Calculated properties

Task: estimate the r²SCAN result for CePd2GaSi in P4/nmm, tetragonal.
Answer: calculated density 8.12 g/cm³, energy relative to competing phases -14 meV/atom, atomisation energy per atom 4.84 eV atom⁻¹ and DOS(EF) 0.68 per eV per atom

Task: estimate the diffusion Monte Carlo on cohesion (with LDA's fixed nodes, against r²SCAN) result for tellurium pentoxide (Te2O5) in P2_1, monoclinic.
Answer: DMC correction to the cohesive energy -0.27 eV atom⁻¹

Task: estimate the r²SCAN+rVV10 result for K2NaInAs2 in Ibam.
Answer: V/N 28.7 Å3/atom
Experiment gives it a volume of 29.26 Å³/atom (diffraction).

Q: What does r²SCAN give for hibonite (calcium hexaluminate)?
A: The V/N is 9.1 Å3/atom.

Task: estimate the r²SCAN result for YZr3N4 in R-3m, rhombohedral.
Answer: V/N 12.6 Å3/atom

Task: estimate the r²SCAN result for LiZnPS4 in I-4.
Answer: modulus of rigidity 17 GPa and Young's modulus of elasticity 43 GPa

Task: estimate the r²SCAN result for a HoPt5Si(001) slab in P4/mmm, tetragonal.
Answer: work function φ 5.15 eV

Q: What does r²SCAN give for Zr2TaTe6 in C2/m, monoclinic?
A: The V/N is 31.0 Å3/atom.

Task: estimate the r²SCAN result for a Mg2Ge2As3P(210) slab in C2, monoclinic.
Answer: E_surf 0.73 J m⁻²

Q: What does r²SCAN+rVV10 give for CdAsP in C2?
A: The calculated energy gap is 0.86 eV.

Q: What does HSE06 give for MgB12C2 in Imma, orthorhombic?
A: The calculated energy gap is 2.94 eV.

Q: What does r²SCAN+rVV10 give for LaPd2In in P6_3/mmc, hexagonal?
A: The bulk modulus is 94 GPa.

Task: estimate the HSE06, on r²SCAN's cells result for double perovskite Ca2ScNbO6.
Answer: HSE06 gap pressure coefficient ∂Eg/∂p 11.9 meV per GPa and volume deformation potential aV of the HSE06 gap -1.98 eV

Q: What does HSE06 give for zinc-blende magnesium selenide in F-43m, cubic?
A: The calculated energy gap is 3.67 eV.
As measured, it has a band gap of 4.05 eV (zinc blende, 300 K).

Task: estimate the diffusion Monte Carlo on cohesion (with LDA's fixed nodes, against r²SCAN) result for SrAl2As2O7 in R-3, rhombohedral.
Answer: DMC correction to the cohesive energy 0.03 eV atom⁻¹

Task: estimate the r²SCAN result for MnSn in P6/mmm, hexagonal.
Answer: calculated density 7.18 g/cm³, energy relative to competing phases 10 meV/atom, atomisation energy per atom 3.29 eV atom⁻¹ and DOS(EF) 0.41 per eV per atom

Q: What does r²SCAN+U give for Mn3Al2Ge3O12 in Ia-3d, cubic?
A: The calculated minimum direct band gap is 3.16 eV.

Task: estimate the r²SCAN+DMFT at 600 K with a fixed double counting result for ZrMn6GaSn5 in P-6m2.
Answer: proportion of states on the magnetic ions at the poorer edge of the DMFT band gap, defined as 0 if the gap is absent or set by a broad band 0.00 %

Q: What does r²SCAN give for FeIr4 in I4/m?
A: The V/N is 13.9 Å3/atom.

Q: What does r²SCAN with independent particles and HSE06's gap, where absorption reaches 1 per μm give for Ba2HBr2F in P4/nmm, tetragonal (gap: HSE06, wavelength: 589, thickness: 500) (remark: by direct transitions alone, 0.59 eV above the indirect gap)?
A: The E(α = 1 μm⁻¹) is 5.21 eV.

Q: What does r²SCAN give for τ-Zr2Co21B6?
A: The magnetization M is 0.95 Bohr magnetons per atom.

Task: estimate the r²SCAN result for La3BiO7 in Cmcm, orthorhombic.
Answer: magnetization M 0.00 Bohr magnetons per atom

Task: estimate the r²SCAN result for V2CrCo3Ga2 in Pn-3m, cubic.
Answer: bulk modulus 193 GPa

Task: estimate the r²SCAN result for Ca2ScRuO6 in P2_1/c, monoclinic.
Answer: E_f -2.77 eV atom⁻¹